First-principles data

| compound | space group | system | method | remark | result | observed |
|---|---|---|---|---|---|---|
| ScGaAlN3 | I4mm | -1% biaxial strain in the (001) plane | PBE | doubtful | electron band mass 0.25 m_0 | - |
| Mg3GeO4 | Cmmm, No. 65 | - | PBE+D3(BJ) | doubtful | harmonic average of the effective mass of holes over crystal directions 1.278 m_0 | - |
| C14 Laves phase TiFe2 | P6_3/mmc, No. 194 | (11-20)-plane biaxial strain: +2%, cell clamped out of plane | PBEsol | - | magnetization M 0.70 μB per atom | - |
| wurtzite CdS | P63mc | - | LDA | - | computed smallest valence-to-conduction band gap at the same k-point 0.848 eV | band gap = 2.53 eV (wurtzite, 300 K) |
| Li8GeO6 | P6_3cm, No. 185 | - | HSE06 | - | computed smallest valence-to-conduction band gap at the same k-point 5.710 eV | - |
| InGa2AlP4 | P-4m2, No. 115 | +3% [001] uniaxial strain | PET-OMat-S (machine-learned potential) | - | cell volume per atom 22.4 A^3/atom | - |
| GaBNP | P-6m2, No. 187 | - | rVV10 | - | formation enthalpy -0.10 eV/atom | - |
| PtCu2 | C2/m, No. 12 | - | MACE-MPA-0 (machine-learned potential) | - | formation enthalpy -0.14 eV/atom | - |
| TiPtSi2 | Pmmm | - | PBEsol | - | cell volume per atom 13.9 A^3/atom | - |
| PtPdSi | F-43m, No. 216 | - | PBEsol | - | softest optical mode frequency at q = 0 (negative if unstable) 181.1 cm-1 | - |
| 2H-Ag | - | (0001) plane strained biaxially by -1.5% | PBEsol | - | cell volume per atom 16.4 A^3/atom | unstrained Ag (P63/mmc): volume = 17.81 Å³/atom (diffraction) |
| In5NAs4 | R3m, No. 160 | applied [0001]–[1-100] shear of +2.25% | r²SCAN | - | DOS near EF (about ±0.2 eV) 0.070 states/eV per atom; strain energy per atom 0.982 meV atom⁻¹; tangential stress 0.541 GPa | - |
| Pb2GeSi | C222, No. 21 | - | LDA | - | DOS near EF (about ±0.2 eV) 0.484 states/eV per atom; mean Fermi velocity ⟨vF⟩ 10.49 10⁵ m/s | - |
| GePSe3 | P2_1/c, No. 14 | - | GLLB-SC | - | electron band mass 0.79 m_0 | - |
| Li2PbMgP2O8 | P-3, No. 147 | -0.8% [11-20] uniaxial strain | PBE | doubtful | electron band mass 0.73 m_0 | - |
| TaNb3P4 | Pmm2, No. 25 | - | PBE | - | bulk modulus K 192 GPa | - |
| LaAgV2O6 | P4/mmm, No. 123 | - | PBEsol | - | DOS near EF (about ±0.2 eV) 0.289 states/eV per atom; spin polarization near the Fermi level 58.85 %; highest spin magnetic moment among all atomic sites 1.008 Bohr magnetons | - |
| ScInN2 | P-6m2, No. 187 | - | PET-OMat-S (machine-learned potential) | - | elastic tensor component C44 95.03 GPa | - |
| SnGeGaSb3S8 | Pm | - | LDA | - | DOS near EF (about ±0.4 eV) 0.203 states/eV per atom | - |
| IrCoNiAl | F-43m, No. 216 | - | WC | - | magnetization M 0.54 μB per atom | - |
| LaGa2 | P6/mmm | - | revPBE+D3(BJ) | - | DOS near EF (about ±0.2 eV) 0.496 states/eV per atom; mean Fermi velocity ⟨vF⟩ 5.153 10⁵ m/s | - |
| MnCu3N | P4/mmm | - | SevenNet-l3i5 (machine-learned potential) | not the ground state | cell volume per atom 11.4 A^3/atom | - |
| ScAl2BN4 | Pm, No. 6 | - | PBEsol | - | computed smallest valence-to-conduction band gap at the same k-point 3.325 eV | - |
| TaVO4 | P2_1/c, No. 14 | - | PBE | - | magnetization M 0.33 μB per atom | - |